formula & space group & case & method & remark & result & lab value \\
\hline
C3 Ta1 V1 W1(11-20) slab & P3m1, No. 156 & film thickness 6.1 Å & SG4 & - & electronic DOS in a window of about ±0.2 eV centered on the Fermi energy 0.487 states/eV per atom & - \\
O6 Os2 Sr1(10-11) slab & P-31m, No. 162 & film thickness 3.4 Å & DFT (PBEsol) & doubtful: the gap is so narrow that the bands may be crossed or inverted & computed direct gap E$_{g}$,dir 0.174 eV & - \\
TaSi2 & P3212 & Sn substituting for Ta, 1 in 9 & DFT (PBEsol) & - & substitution energy E$_{sub}$ 5.06 eV & - \\
Bi1 S12 Sb7 & Pm, No. 6 & - & HSE06+D3 & - & cell volume per atom 24.7 Å³ per atom & - \\
Bi1 Zr1 & P2$_{1}$3, No. 198 & - & DFT (PBEsol) & - & ΔH$_{f}$ -0.48 eV atom⁻¹ & - \\
Ga9 Ni2 Sr1 & P6/mmm, No. 191 & gallium-site cadmium (2-fold site), 1-in-18 replacement & HSE12s & - & electronic DOS in a window of about ±0.4 eV centered on the Fermi energy 0.283 states/eV per atom & - \\
Al1 Ga2 Ni3(110) slab & P4/mmm, No. 123 & film thickness 6.1 Å & DFT (PBEsol) & - & vacuum work function 4.79 eV & - \\
Hf2 Mg3 N6 Ti1 & C2/m, No. 12 & - & HSE06 hybrid DFT & - & a-axis lattice constant 13.58 Å; lattice constant b 3.125 Å; c-axis length 6.221 Å; density 7.249 g/cm^3; average nearest-neighbor distance 2.152 Å; β (conventional cell) 102.9 ° & - \\
Ag5 Au1 Zn6 & Cmmm, No. 65 & - & r2SCAN meta-GGA & - & ΔH$_{f}$ -0.07 eV atom⁻¹ & - \\
tetragonal BaWO$_{4}$ & - & - & r2SCAN meta-GGA & - & a-axis lattice constant 5.653 Å; c-axis length 12.66 Å; density 6.323 g/cm^3; average nearest-neighbor distance 1.952 Å; average distance d$_{avg}$ from Ba to the 8 nearest atoms 2.765 Å & a = 5.614, c = 12.715 Å (tetragonal), density = 6.4 g/cm³ (tetragonal) \\
Sr2PdGe2 & C2/m & - & vdW-DF3-opt2 & - & electronic DOS in a window of about ±0.2 eV centered on the Fermi energy 0.553 states/eV per atom & - \\
Mo2 O8 W1 & P-3m1, No. 164 & two-dimensional structure, 2-layer-thick film & DFT-LDA & - & cleaving energy 0.57 J/m² & - \\
Nb1 S4 W1 & P-6m2, No. 187 & niobium-site rhenium, 1-in-4 replacement & DFT (PBEsol) & doubtful: it includes the strain energy of another functional's geometry & substitution energy E$_{sub}$ 0.44 eV & - \\
As1 Cu1 Pd5 & P4/mmm, No. 123 & arsenic-site germanium, 1-in-4 replacement & HSE06 hybrid DFT & - & electronic DOS in a window of about ±0.4 eV centered on the Fermi energy 0.340 states/eV per atom & - \\
Ru3 W1(100) slab & I4/mmm, No. 139 & film thickness 3.8 Å & optB88-vdW & - & electronic DOS in a window of about ±0.2 eV centered on the Fermi energy 1.596 states/eV per atom & - \\
As5 B4 In2 Sb1 & Cm, No. 8 & - & r2SCAN meta-GGA & - & ΔH$_{f}$ 0.14 eV atom⁻¹ & - \\
YSc2Zn & P4/mmm & - & r2SCAN meta-GGA & - & a-axis lattice constant 3.350 Å; c-axis length 8.491 Å & - \\
breyite (CaSiO3) & P-1 & - & DFT (PBEsol) & - & ΔH$_{f}$ -3.08 eV atom⁻¹ & formation enthalpy = -1635 kJ/mol (298 K, Kubaschewski's thermochemical tables) \\
4H-PbI$_{2}$ & P6$_{3}$mc, No. 186 & two-dimensional structure, 4-layer-thick film & rev-vdW-DF2 & - & electron affinity (EA) 4.09 eV & - \\
Nb1 Pd1 V7 & Imm2, No. 44 & - & BEEF-vdW & - & cell volume per atom 14.2 Å³ per atom & - \\
Ni3 O6 Pt1 & R3, No. 146 & nickel-site palladium (site 3 of 3), 1-in-12 replacement & DFT (PBEsol) & - & substitution energy E$_{sub}$ 1.47 eV & - \\
As1 Fe1 Mn1 & F-43m, No. 216 & manganese-site molybdenum, 1-in-8 replacement & DFT (PBEsol) & - & substitution energy E$_{sub}$ -0.53 eV & - \\
Ga1 Mg1 Pt2 & P6$_{3}$/mmc, No. 194 & neutral carbon interstitial defect, 32-site supercell & HSE06 hybrid DFT & - & electronic DOS in a window of about ±0.4 eV centered on the Fermi energy 0.243 states/eV per atom & - \\
Ag2 B1 In1 S4(100) slab & I-4, No. 82 & film thickness 13.9 Å & r2SCAN meta-GGA & - & surface energy σ 0.69 J/m² & - \\